DFT-PBEsol gives tetragonal Hg2Zn3Te5 (space group I-4m2, #119) (+1.5% (001) biaxial strain) a volume of 30.9 Å³ per atom.
GFN1-xTB (tight binding) gives ST12 germanium a volume of 22.4 Å³ per atom. In experiments on it, the volume is 20.45 Å³/atom (diffraction).
DFT-r2SCAN gives monoclinic KGdSeS (space group P2/m, #10) a volume of 28.2 Å³ per atom.
DFT-r2SCAN predicts that orthorhombic K2SnAs2 (space group Ibam, #72) (uniaxial strain ε = -1.6% along [010]) has a volume of 33.8 Å³ per atom.
MACE-MPA-0 (machine-learned potential) predicts that hexagonal Ti5Ge (space group P-62m, #189) has a volume of 16.4 Å³ per atom.
rVV10 gives monoclinic InAl3STe5 (space group Cm, #8) a volume of 31.1 Å³ per atom.
SevenNet-0 (machine-learned potential) gives tetragonal NdSBr (space group P4/nmm, #129) a volume of 25.0 Å³ per atom. Experiment gives NdSBr (P21/c) a volume of 27.81 Å³/atom (diffraction).
DFT-PBEsol gives Hf2ZrPd4Ge2Si2 (space group Immm) a volume of 16.1 Å³ per atom.
DFT-r2SCAN predicts that monoclinic Ta2Au (space group C2/m, #12) has a volume of 17.8 Å³ per atom.
DFT-r2SCAN predicts that monoclinic Rh3Co4Ag (space group Cm, #8) (remark: doubtful) has a volume of 13.0 Å³ per atom.
BEEF-vdW gives KBiHf2O6 (space group R3) a volume of 14.4 Å³ per atom.
EAM (force field) gives tetragonal FePtCu2 (space group I-4m2, #119) a volume of 11.9 Å³ per atom.
PET-OMat-S (machine-learned potential) gives monoclinic Co4Pt3Mn2 (space group C2/m, #12) (-1.2% (001) biaxial strain) a volume of 13.0 Å³ per atom.
HSE06+D3 gives triclinic C6H8O4 (space group P1, #1) (+2.4% (010) biaxial strain) a volume of 8.9 Å³ per atom. Experimentally, unstrained C6H8O4 (P1) has a volume of 9.21 Å³/atom (293 K, diffraction).
SevenNet-0 (machine-learned potential) predicts that trigonal Al2B6N5P3 (space group P3m1, #156) (uniaxial strain ε = +1% along [1-100]) has a volume of 9.2 Å³ per atom.
DFT-PBEsol predicts that hexagonal SrPtO3 (space group P6322, #182) has a volume of 15.2 Å³ per atom.
SG4 gives beta-Sn (space group I41/amd) a volume of 26.6 Å³ per atom. Measurements on Sn (I41/amd) find a volume of 27.05 Å³/atom (diffraction).
HSE06+D3(BJ) predicts that rhombohedral rhenium(VI) fluoride (space group R-3, #148) has a volume of 15.3 Å³ per atom.
r2SCAN-L gives rhombohedral In2Ga2AsSb3 (space group R-3m, #166) (uniaxial strain ε = -2.25% along [0001]) a volume of 24.8 Å³ per atom.
DFT-r2SCAN predicts that tetragonal HfFe4Al8 (space group I4/mmm, #139) (at 2.5 gigapascals) (remark: doubtful) has a volume of 13.7 Å³ per atom.
DFT-PBEsol predicts that CaCoPtSi2 (space group I-4m2) has a volume of 15.7 Å³ per atom.
MACE-MPA-0 (machine-learned potential) predicts that orthorhombic Sc8Te3Se (space group Amm2, #38) has a volume of 22.0 Å³ per atom.
DFT-r2SCAN gives orthorhombic Ga3AlPAs3 (space group Pmm2, #25) (uniaxial strain ε = -3% along [100]) a volume of 21.8 Å³ per atom.
r2SCAN+D3(BJ) gives orthorhombic Ti2WMoS8 (space group Imm2, #44) a volume of 18.5 Å³ per atom.